First-principles data

Within r2SCAN+U, Hg<sub>2</sub>Fe<sub>3</sub>O<sub>2</sub>F<sub>7</sub> (C2/m) is found to have a magnetic moment per atom of 0.00 μB per atom.

Within DFT-r2SCAN, RbTiF5 (Imma) is found to have a magnetic moment per atom of 0.00 μB per atom.

Within DFT-r2SCAN, K<sub>4</sub>LiTlO<sub>4</sub> (I222) is found to have an E<sub>form</sub> of -1.33 eV per atom.

Within r2SCAN+rVV10, Bi<sub>2</sub>Hg<sub>3</sub>S<sub>2</sub>Cl<sub>8</sub> (C2/m) is found to have a density ρ of 5.71 g/cm3, a formation energy with respect to competing phases of -23 meV/atom and an energy of cohesion of 2.53 eV per atom. As measured, Bi2Hg3S2Cl8 (monoclinic) has a density of 5.744 g/cm³ (X-ray density).

Fe<sub>4</sub>BeB (P4/nbm) was studied in DFT-r2SCAN, where its density ρ equals 6.95 g/cm3, its formation energy with respect to competing phases equals 4 meV/atom, its energy of cohesion equals 4.95 eV per atom and its density of states at the Fermi energy equals 0.46 per eV per atom.

Within DD-RSH-CAM with spin-orbit coupling, defect chalcopyrite ZnGa<sub>2</sub>S<sub>4</sub> is found to have a theoretical VBM–CBM gap of 4.12 eV.

KLaSiS<sub>4</sub> (P2<sub>1</sub>) was studied in DFT-r2SCAN, where its theoretical smallest direct band-gap energy E<sub>g</sub>,dir equals 3.26 eV.

Within r2SCAN+U, LiFeV<sub>2</sub>O<sub>7</sub> (C2) is found to have an E<sub>form</sub> of -2.23 eV per atom.

Within spin-polarised G0W0 from HSE06, NiMnO<sub>2</sub> (R-3m) (start: HSE06) is found to have an E(lowest unoccupied d) − E<sub>CBM</sub> (G₀W₀/HSE06) of 0.64 eV.

Within DFT-r2SCAN, ZrIn (P4/mmm) is found to have a magnetic moment per atom of 0.00 μB per atom.

Mg3SbN (Pm-3m) was studied in DFT-r2SCAN, where its incompressibility equals 86 GPa.

VCo<sub>2</sub>IrH (P4<sub>2</sub>/mmc) was studied in r2SCAN with spin-orbit coupling, self-consistent, where its magnetic anisotropy constant K (r²SCAN, self-consistent) equals 1.43 MJ/m³ and its self-consistent r2SCAN magnetic anisotropy energy per magnetic atom equals 0.150 meV.

Within DFT-HSE06, Rb<sub>2</sub>LiAlF<sub>6</sub> (P-3m1) is found to have a theoretical smallest direct band-gap energy E<sub>g</sub>,dir of 9.41 eV.

GdN (Fm-3m) was studied in DFT-r2SCAN, where its largest site-resolved magnetic moment equals 6.93 Bohr magnetons, its magnetization equals 2.65 T, its absolute spin polarisation at the Fermi level equals 100 % and its energy of the lowest non-ferromagnetic order relative to the ferromagnetic state equals 10.4 meV per magnetic atom. Measurements on it find a saturation moment per atom of 3.3 μB (0 K). Measurements on GdN (Fm-3m) find an ordered moment of 7 μB (film, 79.4 nm, for Gd, SQUID saturation magnetisation).

LuHgSn (P-62m) was studied in DFT-r2SCAN, where its density ρ equals 11.13 g/cm3, its formation energy with respect to competing phases equals 138 meV/atom, its energy of cohesion equals 3.01 eV per atom and its density of states at the Fermi energy equals 0.68 per eV per atom.

LiMnO2 (Cm) was studied in r2SCAN+U+rVV10, where its theoretical smallest direct band-gap energy E<sub>g</sub>,dir equals 1.83 eV.